Computed values

GFN1-xTB (tight binding) gives Mo2SSe3 in Pmn21 (remark: doubtful: it relaxed to a cell whose proportions differ from the given one's by over 8%) a computed VBM–CBM gap of 0.9 eV.
DFT-PBEsol gives CrPtF6 in P-1 (spins alternating (010) planes) a magnetic moment of 0.0 Bohr magnetons per atom.
SevenNet-0 (machine-learned potential) gives YIn3AlN5 in R3m a lowest q = 0 optical phonon frequency ν_opt (minus sign if imaginary) of 45.29 1/cm.
DFT-HSE06 gives Pu3Sn in P4mm (+1.5% biaxial strain in the (100) plane) a computed VBM–CBM gap of 0.0 eV.
DFT-r2SCAN predicts that Sc2Ti6AsP3 in Amm2 has a volume per atom of 16 A^3/atom.
DFT-HSE06 gives Fe4IrPd3 in P4/mmm (remark: doubtful: it includes the strain energy of another functional's geometry) a formation energy per atom of -0.3 eV per atom.
WC gives USb2 in P4/nmm (+1.5% uniaxial strain along [100]) a density of states within about 0.4 eV of the Fermi energy of 2.144 states/eV per atom and a maximum site-projected spin moment of 1.789 μ_B. In the lab, unstrained USb2 (P4/nmm) shows an ordered moment of 1.9 μB (single crystal, for U, elastic neutron scattering).
GFN1-xTB (tight binding) gives skippenite (Bi2Se2Te) in R-3m (+2.4% uniaxial strain along [0001]) a strain energy of 1.278 meV per atom and a uniaxial stress σ (positive in tension) of 0.599 GPa.
WC predicts that a sheet of InGaSSe (+0.75% biaxial strain in its plane) has a direction-averaged hole mass mh (harmonic mean) of 0.614 mₑ.
DFT-PBEsol gives Cu2HgGeSeTe3 in No. 8 a formation energy per atom of -0.1 eV per atom.
DFT-r2SCAN gives intermetallic Ti5CrMn6 in No. 71 (constrained to the V5CrMn6 lattice) a computed VBM–CBM gap of 0.0 eV.
DFT-HSE06 gives Ag2CdSiS2Se2 in No. 5 (+0.8% axial strain in the [010] direction) a volume per atom of 24 A^3/atom.
rev-vdW-DF2 predicts that ReMo3SSe7 in No. 6 has a volume per atom of 20 A^3/atom.
rMS-RPBEl predicts that MoTaS4 (molybdenum tantalum sulfide) in No. 187 has an optical reflectivity at a wavelength of 589 nm of 32.13 %, an index of refraction at 589 nm of 3.514, an Im(ñ) at 589 nm of 0.578, an index of refraction at 193 nm of 2.116 and an Im(ñ) at 193 nm of 2.143.
DFT-PBEsol predicts that Au3AlSbAs in No. 11 has a volume per atom of 19 A^3/atom.
PET-MAD-S 1.6+D3(BJ) (machine-learned potential) gives InGeTe3 in No. 148 (remark: without LO-TO splitting) a maximum zone-center phonon frequency (no LO-TO splitting) of 285 1/cm.
DFT-r2SCAN gives intermetallic BaPd2Cd in No. 59 (constrained to the BaPd2Ga lattice) a density of states within about 0.2 eV of the Fermi energy of 0.370 states/eV per atom.
WC predicts that stannite copper iron tin sulphide (remark: not the ground state; doubtful: it includes the strain energy of another functional's geometry) has a formation energy per atom of -0.4 eV per atom. In the lab, it shows a formation enthalpy of -417.3 kJ/mol (298.15 K, calorimetry of reaction from binary sulfides).
WC gives intermetallic MnFePtNi9 in No. 99 ((001) biaxial strain, ε = -3.6%) a magnetic moment of 1.0 Bohr magnetons per atom.
PET-OMat-S (machine-learned potential) predicts that Na2BaSiSe4 in No. 121 has a VRH shear modulus G of 8.15 GPa, a Hill-averaged Young's modulus of 22.18 GPa, a C11 of 50.44 GPa, a C12 of 13.92 GPa, a C13 of 17.69 GPa and a C33 of 40.58 GPa.
PET-MAD-S 1.6 (machine-learned potential) gives Hf3GeN in No. 63 a bulk modulus B of 155 GPa.
r²SCAN+D3(BJ) predicts that AlGaPbBr6 (aluminum gallium lead bromide) in No. 146 (+1% axial strain in the [11-20] direction) (remark: doubtful: the result may have an error that comes from the set-up or the analysis) has an average electron effective mass of 2.00 mₑ.
PBEsol+D3 predicts that CaPb2O5 in C2/c has an average electron effective mass of 0.19 mₑ.
DFT (LDA) predicts that intermetallic Co2Pt2NiAl in No. 12 (moments aligned in the same direction) has a maximum site-projected spin moment of 1.360 μ_B.